First-principles data

ordered W0.5Mo0.5Te2 (Pmn21, No. 31), two-dimensional crystal, 2 layers by PBE+D3(BJ) → N(E) within ~0.2 eV of E_F 0.230 states/eV per atom
tungsten(IV) sulfide (WS2), two-dimensional crystal by DFT-HSE06 → EA 3.54 eV
hexagonal YH3O3 by SevenNet-l3i5+D3(BJ) (machine-learned potential) → mean atomic volume 8.6 Å³/atom; vs expt.: volume = 8.59 Å³/atom (diffraction)
Bi3SbS2Te4 (Cm, No. 8) by r²SCAN+D3(BJ) → calculated E_g 0.55 eV
Ga4Al2As3P3 (P1, No. 1) by MACE-MPA-0 (machine-learned potential) → mean atomic volume 22.2 Å³/atom
Nb-W-Mo compound NbWMo (P3m1, No. 156), Ag incorporated on the Mo sublattice, 25% Ag by DFT-r2SCAN → N(E) within ~0.4 eV of E_F 0.690 states/eV per atom
cristobalite-type boron orthophosphate (I-4, No. 82), Si incorporated on the P sublattice, 1 in 5 by DFT-PBE → total spin moment m_s of the cell 1 μB, maximum site-projected spin moment 0.169 μB
copper gallium tungsten oxide CuGaW2O8 (P2, No. 3) by DFT-PBE → cell length a 4.668 Å, unit-cell parameter b 5.728 Å, c 4.992 Å